DFT (r2SCAN) gives Na2PdNiH6 in P-3m1 a DOS near EF (about ±0.2 eV) of 0.117 states/eV per atom, a G_VRH of 14.85 GPa, a Young's modulus (Voigt–Reuss–Hill average) of 39.31 GPa, a single-crystal elastic constant C11 of 48.75 GPa, a single-crystal elastic constant C12 of 20.86 GPa and a single-crystal elastic constant C13 of 6.45 GPa.

DFT (r2SCAN) predicts that SnSb3 in R-3m (+2% uniaxial strain along [11-20]) has a DOS near EF (about ±0.2 eV) of 0.288 states/eV per atom, a strain-induced change in total energy of 2.291 meV atom⁻¹ and a σ (uniaxial, tension positive) of 1.215 GPa.

DFT (LDA) predicts that MnVSe3 in P21/m has a DOS near EF (about ±0.2 eV) of 0.719 states/eV per atom and a largest local spin magnetic moment μ_spin of 3.279 μ_B.

DFT (r2SCAN) gives RhPt2NiAl4 in Cmmm a DOS near EF (about ±0.2 eV) of 0.368 states/eV per atom.

rVV10 predicts that 2H-tantalum(IV) selenide in P6₃/mmc (ε = +2.4% along [11̄00], all other strain components zero) has a DOS near EF (about ±0.2 eV) of 0.883 states/eV per atom, a strain-induced change in total energy of 5.757 meV atom⁻¹ and a σ (uniaxial, tension positive) of 3.286 GPa.

DFT (r2SCAN) predicts that rhombohedral Ni₃Te₄ in R3̄m has a DOS near EF (about ±0.2 eV) of 0.691 states/eV per atom.

DFT-PBEsol gives tetragonal LaZn₃Al in I4mm a DOS near EF (about ±0.2 eV) of 0.440 states/eV per atom.

DFT (LDA) gives tetragonal PtNi₃ in I4/mmm a DOS near EF (about ±0.2 eV) of 1.689 states/eV per atom, a spin polarization near the Fermi level of -61.14 % and a largest local spin magnetic moment μ_spin of 0.690 μ_B.

r2SCAN+SOC gives rhombohedral W₂Ru₅ in R3̄m a DOS near EF (about ±0.2 eV) of 1.081 states/eV per atom.

DFT (LDA) gives Ta2Co2Al in P4/mbm (+3% biaxial strain in the (001) plane) (remark: doubtful: the k-mesh, or the interpolation on it, may be too coarse) a DOS near EF (about ±0.2 eV) of 0.681 states/eV per atom.

DFT-PBEsol predicts that rhombohedral BaAg₂Si in R3m (in the BaCu₂Si lattice) has a DOS near EF (about ±0.2 eV) of 0.570 states/eV per atom and an average electron speed at the Fermi level of 4.945 10⁵ m/s.

AM05 gives tetragonal InSc₂Ni in P4/mmm a DOS near EF (about ±0.2 eV) of 0.619 states/eV per atom and an average electron speed at the Fermi level of 4.314 10⁵ m/s.

OFR2 gives tetragonal ZrAgSn in I4/mmm (in the ZrAgGe lattice) a DOS near EF (about ±0.2 eV) of 0.283 states/eV per atom.

BEEF-vdW predicts that La3Fe2Ge4 in C2/m (+3.6% shear strain between [100] and [010]) has a DOS near EF (about ±0.2 eV) of 0.843 states/eV per atom, a spin polarization near the Fermi level of -20.75 % and a largest local spin magnetic moment μ_spin of 0.617 μ_B.

hybrid DFT (HSE06) gives tetragonal Co₆SiSb in P4/mmm (remark: doubtful) a DOS near EF (about ±0.2 eV) of 0.269 states/eV per atom, a spin polarization near the Fermi level of 3.21 % and a largest local spin magnetic moment μ_spin of 1.991 μ_B.

WC gives tetragonal Nb₃B₂ in P4/mbm a DOS near EF (about ±0.2 eV) of 0.266 states/eV per atom.

DFT-PBEsol gives hexagonal gallium monosulfide in P6₃/mmc (initialized in the wurtzite phase) (remark: doubtful) a DOS near EF (about ±0.2 eV) of 0.397 states/eV per atom and an energy difference ΔE with respect to the Pnnm phase of 233.8 meV atom⁻¹.

DFT-PBEsol gives hexagonal AgMnS₂ in P6₃/mmc a DOS near EF (about ±0.2 eV) of 0.404 states/eV per atom, a spin polarization near the Fermi level of -50.28 % and a largest local spin magnetic moment μ_spin of 2.049 μ_B.

DFT (r2SCAN) predicts that tetragonal InZrN₂ in P4/mmm has a DOS near EF (about ±0.2 eV) of 0.277 states/eV per atom, an average electron speed at the Fermi level of 7.998 10⁵ m/s, a G_VRH of 84.32 GPa, a Young's modulus (Voigt–Reuss–Hill average) of 221.7 GPa, a single-crystal elastic constant C11 of 355.6 GPa and a single-crystal elastic constant C12 of 124.6 GPa.

DFT (LDA) gives tetragonal CaCoAuSi₂ in I4̄m2 a DOS near EF (about ±0.2 eV) of 0.713 states/eV per atom, a spin polarization near the Fermi level of -15.68 % and a largest local spin magnetic moment μ_spin of 0.629 μ_B.

PBEsol+SOC gives tetragonal ZrTaCoSi₂ in I4̄m2 a DOS near EF (about ±0.2 eV) of 0.724 states/eV per atom, a largest local spin magnetic moment μ_spin of 1.049 μ_B and a magnitude of the largest atomic orbital magnetic moment of 0.049 μ_B.

In experiments on MnCoGe (P63/mmc), the ordered moment is 2.4 μB (hexagonal Ni2In-type, for Mn, NMR). DFT-PBEsol predicts that hexagonal MnCoGe in P6₃/mmc has a DOS near EF (about ±0.2 eV) of 0.758 states/eV per atom, a spin polarization near the Fermi level of -7.35 % and a largest local spin magnetic moment μ_spin of 2.385 μ_B.

DFT (r2SCAN) gives trigonal Ti₆Y₂N in P3̄m1 a DOS near EF (about ±0.2 eV) of 1.018 states/eV per atom.

DFT (r2SCAN) predicts that a sheet of Ti₂MoS₆ has a DOS near EF (about ±0.2 eV) of 0.727 states/eV per atom.